HSE run on Sr17Cu18HgP18 (P-3m1) finished: calculated band-gap energy = 0.0 eV
r2SCANh run on BaTa2O6 (P-31m) finished: calculated band-gap energy = 5.8 eV; vs experimental value: BaTa2O6 (orthorhombic): band gap 4.1 eV
r2SCANh run on HoLu7O32Ta8 (C2) (remark: 4f levels left out) finished: calculated band-gap energy = 5.5 eV
HSE run on Nb2O12Y5 (C2/m) finished: calculated band-gap energy = 1.7 eV
r²SCAN run on La3IrSn (Pnma) finished: calculated band-gap energy = 0.0 eV
DD-r2SCANH with spin-orbit coupling run on Lu2WO6 (P2/c) finished: calculated band-gap energy = 5.4 eV
r²SCAN run on CsUVO6 (P21/c) finished: calculated band-gap energy = 2.4 eV
HSE run on OTeZn2 (I-42d) finished: calculated band-gap energy = 1.0 eV
G0W0 with spin-orbit coupling run on CsAlTe3 (P21/c) finished: calculated band-gap energy = 2.6 eV
HSE run on Cd8Hg3NbSe12 (P1) finished: calculated band-gap energy = 0.0 eV
r2SCAN+rVV10 run on SSb2Se2 (Pnma) finished: calculated band-gap energy = 1.1 eV; vs experimental value: SSb2Se2 (alloy, Pnma): band gap 1.25 eV (nanostructure, optical absorption)
r2SCAN+rVV10 run on K6BaBr8 (Fm-3m) finished: calculated band-gap energy = 5.1 eV